[r2SCAN] Ba2SrMg2Sb4 (C2/m): heat of formation = -1.07 eV per atom
[MACE-MPA-0+D3(BJ) (machine-learned potential)] NbS2IBr (P-1): heat of formation = -0.98 eV per atom
[r2SCAN] Au2InAl3 (P-4m2): heat of formation = -0.39 eV per atom
[PBEsol+D3] LaHI2 (R3m): heat of formation = -1.60 eV per atom
[optB86b-vdW] Hf2ZrN (Immm) (remark: doubtful: it includes the strain energy of another functional's geometry): heat of formation = -1.01 eV per atom
[r²SCAN+D3(BJ)] BaSr2CaTa2O9 (P-3m1): heat of formation = -3.34 eV per atom
[PET-MAD-S 1.6 (machine-learned potential)] MgZn3SeS2Te (Amm2): heat of formation = -1.00 eV per atom
[HSE06] PdPt5 (C2/m): heat of formation = -0.02 eV per atom
[r2SCAN] CsLiZnS2 (I-4m2): heat of formation = -1.36 eV per atom
[rev-vdW-DF2] CaGeTeSe (P2/m): heat of formation = -0.96 eV per atom
[LDA] TiNb2RuN2 (Imm2) (remark: doubtful: it includes the strain energy of another functional's geometry): heat of formation = -1.00 eV per atom
[r2SCAN] CaZn2AlSi (I-4m2): heat of formation = -0.30 eV per atom
[LDA] ZnHfBi (P4/nmm) (remark: doubtful: it includes the strain energy of another functional's geometry): heat of formation = -0.21 eV per atom
[r2SCAN] chalcopyrite CuGaSe2: heat of formation = -0.58 eV per atom; vs lab value: formation enthalpy = -316.6 kJ/mol, or -0.8203 eV/atom
[RPA@r²SCAN] VPt2 (I4/mmm): heat of formation = -0.50 eV per atom; vs lab value: VPt2 (Immm): formation enthalpy = -111.6 kJ/mol (direct synthesis calorimetry at 1473 K)
[LAK] BaLa3Pd (Pm-3m) (remark: doubtful: it includes the strain energy of another functional's geometry): heat of formation = -0.16 eV per atom
[r²SCAN+SOC] HgCd4Se5 (I-4): heat of formation = -0.66 eV per atom
[r2SCAN] AgBSSe (I2_12_12_1): heat of formation = -0.24 eV per atom
[PBEsol] InAlPSb (P-4m2): heat of formation = -0.17 eV per atom
[PBEsol] Ir2GaAl (P4/mmm): heat of formation = -0.65 eV per atom
[LDA] C2MgN2S2 (P2_1/c) (remark: doubtful: it includes the strain energy of another functional's geometry): heat of formation = -0.18 eV per atom
[mBEEF] Mg3Hf4Zr2 (P-1): heat of formation = 0.04 eV per atom
[LDA] Sc2SnSe (R-3m): heat of formation = -1.19 eV per atom
[r2SCAN] BaLa2YRu (P4/mmm): heat of formation = -0.14 eV per atom
[r2SCAN] WP (P6_3/mmc), started as NiAs type: heat of formation = -0.35 eV per atom
[PBEsol] ScYN2 (P4mm): heat of formation = -1.89 eV per atom
[HSE06] Yb3LuCo8 (P-4m2) (remark: doubtful: it includes the strain energy of another functional's geometry): heat of formation = 0.11 eV per atom
[PBEsol] Al4Sb3As (P-43m): heat of formation = -0.18 eV per atom
[TM] HfPdCuSi2 (I-4m2): heat of formation = -0.68 eV per atom
[PBEsol] Cd3Mg2SeTe4 (I-4m2): heat of formation = -0.62 eV per atom
[r2SCAN] Ti2ZnN MAX phase: heat of formation = -1.15 eV per atom
[PET-MAD-S 1.6 (machine-learned potential)] Pb2SrS3 (Immm): heat of formation = -1.31 eV per atom